Computed values

trigonal Bi2InGaC2O2 (space group P3m1) by r2SCAN => theoretical smallest direct gap 1.097 eV
rhombohedral Sb2Se2Te (space group R-3m), -1% uniaxial strain along [0001] by r²SCAN+D3(BJ) => theoretical E_gap 0.44 eV
SrHOCl (space group P63mc) by HSE06 => unit-cell edge length a 4.161 Å, c 10.03 Å, D_calc 3.094 g/cm³, mean nearest-neighbor separation 1.816 Å, distance from hydrogen to the closest atom in its first coordination shell 0.966 Å, distance from hydrogen to the furthest atom in its first coordination sphere 0.966 Å
tetragonal Ga2Mg5Bi (space group I4/mmm) by v2-sregTM => average DOS within approximately ±0.2 eV of the Fermi level 0.403 states/eV per atom
trigonal FePb2C6P6 (space group P-3) by r2SCAN (remark: doubtful) => hole effective mass (harmonic mean over directions) 0.805 mₑ
cubic niobium metal (space group Im-3m) by r2SCAN => volume per atom 18.0 Å^3/atom; vs lab value: volume = 18.56 Å³/atom (diffraction)
cubic TiFe2Ge (space group Fm-3m), on the lattice of HfFe2Ge by SevenNet-0 (machine-learned potential) => longitudinal acoustic velocity (polycrystalline average) 4.122 km/s, polycrystalline transverse sound velocity 1.734 km/s, Debye temperature derived from elastic moduli 245.2 K
trigonal Hf3Sn2S3Se7 (space group P3m1) by LDA => theoretical smallest direct gap 0.821 eV
cubic Ba4Pd (space group Pm-3m), on the lattice of Ba4Ni by PBEsol => bulk modulus B0 19 GPa
hexagonal Ti4SnSiC2 (space group P-6m2), +1% uniaxial strain along [11-20] by r²SCAN+D3(BJ)-ATM => average DOS within approximately ±0.2 eV of the Fermi level 0.390 states/eV per atom, strain energy Es 1.064 meV/atom, uniaxial stress (tension positive) 2.570 GPa
trigonal Pt5SSe8Te (space group P3m1), +2% biaxial strain in the (0001) plane by r²SCAN-L => average DOS within approximately ±0.4 eV of the Fermi level 0.299 states/eV per atom
tetragonal Zn2InSb2 (space group I4/mmm), -1.2% biaxial strain in the (110) plane by vdW-DF3-opt1 => average DOS within approximately ±0.2 eV of the Fermi level 0.352 states/eV per atom, strain energy Es 0.907 meV/atom, mean in-plane stress σ∥ (positive = tensile) -0.465 GPa